Calculated properties

SevenNet-l3i5 (machine-learned potential) run on SrPdCd [P-6m2] (remark: without LO-TO splitting) finished: highest zone-center phonon frequency = 130 cm-1
PBEsol run on ScZrRuCo [P4mm], (100)-plane biaxial strain: -2.4% (remark: without LO-TO splitting) finished: highest zone-center phonon frequency = 327 cm-1
r²SCAN run on MgCd2ZnTe4 [I-4] (remark: without LO-TO splitting) finished: highest zone-center phonon frequency = 255 cm-1
PBEsol run on Rh2O3(II)-type In2O3, (010)-plane biaxial strain: -3% (remark: without LO-TO splitting) finished: highest zone-center phonon frequency = 630 cm-1; vs measured: unstrained In2O3 (cubic bixbyite, Ia-3): highest zone-centre phonon 636.2 cm⁻¹ (single crystal, 10 K, Raman spectroscopy)
PBEsol run on Sn5GeSi3C3 [Cm], under biaxial strain of +2% in the (010) plane, other dimensions fixed (remark: without LO-TO splitting) finished: highest zone-center phonon frequency = 542 cm-1
PBEsol run on Ca2RhCuN [P4/mmm] (remark: without LO-TO splitting) finished: highest zone-center phonon frequency = 827 cm-1
r²SCAN+D3(BJ) run on Zn6ZrO8 [Fm-3m] (remark: without LO-TO splitting) finished: highest zone-center phonon frequency = 648 cm-1
PBEsol run on Zr2TiCu [P4_2/mmc] (remark: without LO-TO splitting) finished: highest zone-center phonon frequency = 263 cm-1
rev-vdW-DF2 run on Pb3As4 [P-43m] (remark: without LO-TO splitting) finished: highest zone-center phonon frequency = 167 cm-1
PBEsol run on Pd3In [P6_3/mmc] (remark: without LO-TO splitting) finished: highest zone-center phonon frequency = 213 cm-1
r²SCAN run on Mg4IrCu [I422] (remark: without LO-TO splitting) finished: highest zone-center phonon frequency = 300 cm-1
SOGGA run on B1 InN, (110)-plane biaxial strain: -0.8% (remark: without LO-TO splitting) finished: highest zone-center phonon frequency = 314 cm-1; vs measured: InN (F-43m): highest zone-centre phonon 457 cm⁻¹ (film, Raman scattering)
r²SCAN run on MgTiGa2 [P4/mmm] (remark: without LO-TO splitting) finished: highest zone-center phonon frequency = 328 cm-1
PET-OMAD-S (machine-learned potential) run on half-Heusler ZrPtSn, uniaxial [001] strain of +1.5% (remark: without LO-TO splitting) finished: highest zone-center phonon frequency = 188 cm-1
PBEsol run on L12 TiPd3 (remark: without LO-TO splitting) finished: highest zone-center phonon frequency = 219 cm-1
PBEsol run on SrLaO4 [Cm], under biaxial strain of +2.25% in the (100) plane, other dimensions fixed (remark: without LO-TO splitting) finished: highest zone-center phonon frequency = 1032 cm-1
PBEsol run on Ba2SrY [Pmmm] (remark: without LO-TO splitting) finished: highest zone-center phonon frequency = 107 cm-1
MACE-MPA-0+D3(BJ) (machine-learned potential) run on CF5NS2 [P-1], at a pressure of 3 GPa (remark: without LO-TO splitting) finished: highest zone-center phonon frequency = 1905 cm-1
r²SCAN run on AgNi2Ga [P4/mmm], in the PdNi2Ga lattice (remark: without LO-TO splitting) finished: highest zone-center phonon frequency = 266 cm-1
PET-OMat-S (machine-learned potential) run on BaAuSn [Imm2] (remark: without LO-TO splitting) finished: highest zone-center phonon frequency = 128 cm-1
HSE06 run on LaCu2Ge2 [I4/mmm] (remark: without LO-TO splitting) finished: highest zone-center phonon frequency = 227 cm-1
PBEsol run on TaAu2 [P6_3/mmc] (remark: without LO-TO splitting) finished: highest zone-center phonon frequency = 171 cm-1
LDA run on Cd4S2SeTe [I-42m] (remark: without LO-TO splitting) finished: highest zone-center phonon frequency = 275 cm-1
r²SCAN run on TaNbCo2Si2 [P-4m2], (001)-plane biaxial strain: -1.5% (remark: without LO-TO splitting) finished: highest zone-center phonon frequency = 378 cm-1